First-principles data

[sX-LDA] SrTe in P63/mmc, (11-20) surface, 11.5 Å film: calculated band gap = 2.12 eV; vs observed: bulk SrTe (Fm-3m): smallest direct gap 3.6 eV (optical spectroscopy)
[HISS] MoPt4 in I4/m, (100)-oriented surface, 15.5 Å thick film: calculated band gap = 0.00 eV
[HSE06] Ir2Sn3 in C2/c, (010)-oriented surface, 12.0 Å thick film: calculated band gap = 0.00 eV
[vdW-DF2] Y5Fe2 in C2/c, (001)-oriented surface, 10.3 Å thick film: calculated band gap = 0.00 eV
[MS-B86bl] AgPS in Pnma: calculated band gap = 0.41 eV
[HSE06] NiAuSnBi in P3m1: calculated band gap = 0.00 eV
[HSE06] V8Pt in I4/mmm: calculated band gap = 0.00 eV
[LDA] Nb5Pd4As4, (110)-cut slab, about 7 Å thick, with gold in place of the outermost palladium: calculated band gap = 0.00 eV
[PBE0@PBE] ZnHf2O5 in Cmcm: calculated band gap = 6.60 eV
[LDA] B4P2AsSb in R3m, (11-20)-oriented surface, 5.1 Å thick film: calculated band gap = 0.00 eV
[HSE06] MoBr2Cl2 in C2/m: calculated band gap = 0.00 eV
[HSE12] TaPt5 in Cmmm: calculated band gap = 0.00 eV
[HSE12s] ZnAlAsSe in R3m, (11-20)-oriented surface, 8.0 Å thick film: calculated band gap = 2.64 eV
[HSE12] SrYAuSe3 in P21/m, (010)-oriented surface, 4.1 Å thick film: calculated band gap = 2.53 eV
[HSE06] BaPt2GeBi in P21/m, (100) surface, 14.3 Å film: calculated band gap = 0.00 eV
[GGA-PBEsol] Nb4SbSe8 in F-43m, (001)-oriented surface, 15.8 Å thick film: calculated band gap = 0.00 eV
[HSE06] Sr3SeTe2 in Immm, (100)-oriented surface, 9.1 Å thick film: calculated band gap = 2.60 eV
[HSE06] CoPtNi2Al2 in P4mm: calculated band gap = 0.00 eV
[HISS] ZrTiN in Pmmn: calculated band gap = 0.00 eV
[LDA] Y2IrGe in P21/m: calculated band gap = 0.00 eV
[HSEsol] Rh5Al, (101)-cut slab, thickness ≈ 11 Å, indexed as {331} in the underlying cubic cell, Cu substituted for the outermost Rh: calculated band gap = 0.00 eV
[HSE06] Hf5TiN5 in C2/m, (100)-oriented surface, 14.1 Å thick film: calculated band gap = 0.00 eV
[HSE06] Li2MnBr2Cl2 in Pmm2: calculated band gap = 4.56 eV
[HSE06] VPd3Cu2 in P4/mmm, (110)-oriented surface, 11.6 Å thick film: calculated band gap = 0.00 eV
[HSE06] InGaO2 in R-3m, (11-20)-oriented surface, 4.5 Å thick film: calculated band gap = 0.21 eV
[evGW0@r2SCAN] CaZnPH in Cmc21: calculated band gap = 2.00 eV
[MS-B86bl] RuIrO4 in I41md, (110)-oriented surface, 11.2 Å thick film: calculated band gap = 0.00 eV
[HSE06] CaAg2In, (10-10) film, about 8 Å thick (on the ordered crystal's own axes): calculated band gap = 0.00 eV
[optB88-vdW] Nb8Mn in I4/mmm: calculated band gap = 0.00 eV
[r²SCAN] Fe2Pd3Ni in C2/m, (100)-oriented surface, 15.8 Å thick film: calculated band gap = 0.00 eV
[HSE06] K3Na3Bi2 in Cm: calculated band gap = 0.37 eV
[GGA-PBEsol] Ti5In4Ga in P4/mmm, (110)-oriented surface, 6.2 Å thick film: calculated band gap = 0.00 eV